compound	symmetry	theory	volume [Å³ per atom]	measured
ordered Cd<sub>0.2</sub>Zn<sub>0.8</sub>Se	No. 160	Stillinger-Weber (force field)	23.7	-
ordered Ga<sub>2</sub>Te<sub>0.5</sub>S<sub>1.5</sub>Se	No. 1	MACE-MPA-0 (machine-learned potential)	25.9	-
GeOs<sub>3</sub>RuSn<sub>3</sub>	No. 1	DFT (PBE)	17.4	-
GeO<sub>4</sub>Ti	No. 65	rigid-ion Morse (force field)	9.9	-
FH<sub>3</sub>Hf<sub>2</sub>Te<sub>2</sub>	No. 69	DFT (PBEsol)	21.4	-
Ge<sub>2</sub>N<sub>4</sub>Si	No. 160	rVV10	10.0	-
niningerite (MgS)	-	DFT-LDA	17.3	volume 17.61 Å³/atom (diffraction)
Nb2WMo2	Fmm2	MACE-MPA-0 (machine-learned potential)	16.7	-
ordered Hf<sub>0.5</sub>Ti<sub>0.5</sub>SiGe	No. 3	DFT (PBEsol)	15.6	-
hexagonal Cl<sub>3</sub>La	No. 176	PET-OMAD-S (machine-learned potential)	27.3	-
sodalite-type MgO	-	DFT (PBE)	14.9	MgO (Fm-3m): volume 9.35 Å³/atom (300 K, diffraction)
zinc blende BeTe	-	PBE+D3(BJ)+SOC	22.1	-